Zn2Si2As3P (C2, #5)
functional: G0W0 with spin-orbit coupling
computed bandgap energy: 1.90 eV

MoSc2O6 (P42/mnm, #136)
functional: TASK
computed bandgap energy: 2.46 eV

Mo2TeSe3 (P3m1)
functional: HSE06
computed bandgap energy: 1.15 eV
experiment: Mo2TeSe3 (alloy, P63/mmc): optical gap 1.42 eV (1 layer, photoluminescence peak)

CuBi2Se3Cl (P21/m, #11)
functional: HSE06
computed bandgap energy: 0.78 eV

chalcopyrite SnBeP2
functional: DD-RSH-CAM with spin-orbit coupling
computed bandgap energy: 1.66 eV

LaHBr2 (P63/mmc, #194)
functional: r2SCAN+rVV10
computed bandgap energy: 4.19 eV

Zr2HfN4 (Cmcm, #63)
functional: HSE06
computed bandgap energy: 0.72 eV

Zn2BaO3 (Cmc21, #36)
functional: HSE06
computed bandgap energy: 3.54 eV

Sr2As (R-3m, #166)
functional: r2SCAN+rVV10
computed bandgap energy: 0.00 eV

Ga2CaO4 (P21/m, #11)
functional: r²SCAN
computed bandgap energy: 4.11 eV

ZrTiO4 (P2/c)
functional: r2SCAN+U
computed bandgap energy: 3.63 eV
experiment: ZrTiO4 (alloy, Pbcn): band gap 3.65 eV (diffuse reflectance at room temperature)

wurtzite ZnO (P63mc)
functional: HSE06
computed bandgap energy: 2.51 eV
experiment: band gap 3.37 eV (powder, 10 K, photoluminescence)

scheelite-type LaAsO4
functional: G0W0 with spin-orbit coupling
computed bandgap energy: 7.76 eV

Sn2CaAs2 (R-3m, #166)
functional: vdW-DF-cx
computed bandgap energy: 0.00 eV

HfCuNaSe3 (Pnma, #62)
functional: HSE06
computed bandgap energy: 1.13 eV
experiment: HfCuNaSe3 (P21/m): band gap 1.3 eV (powder, diffuse reflectance)

Zn2AsI (I-42d)
functional: HSE06
computed bandgap energy: 2.14 eV

CaGeO3 perovskite (Pnma, #62)
functional: HSE06
computed bandgap energy: 3.85 eV

BaSiO3 (I41/a, #88)
functional: HSE06
computed bandgap energy: 4.19 eV

HfS3 (P21/m, #11)
functional: r2SCAN+D4
computed bandgap energy: 1.48 eV
experiment: optical gap 1.95 eV (ZrSe3 type, diffuse reflectance spectroscopy)

In3CuSb2Te2 (P-4m2, #115)
functional: HSE06
computed bandgap energy: 0.54 eV

Ruddlesden-Popper Mn2K3F7
functional: HSE06
computed bandgap energy: 4.93 eV

Mn3CrP4O16 (Pm, #6)
functional: r2SCAN+U
computed bandgap energy: 1.30 eV

CdMg4Se5 (P3m1, #156)
functional: r²SCAN
computed bandgap energy: 2.18 eV

SnPbTeSe (R3m, #160)
functional: vdW-DF3-opt2
computed bandgap energy: 0.14 eV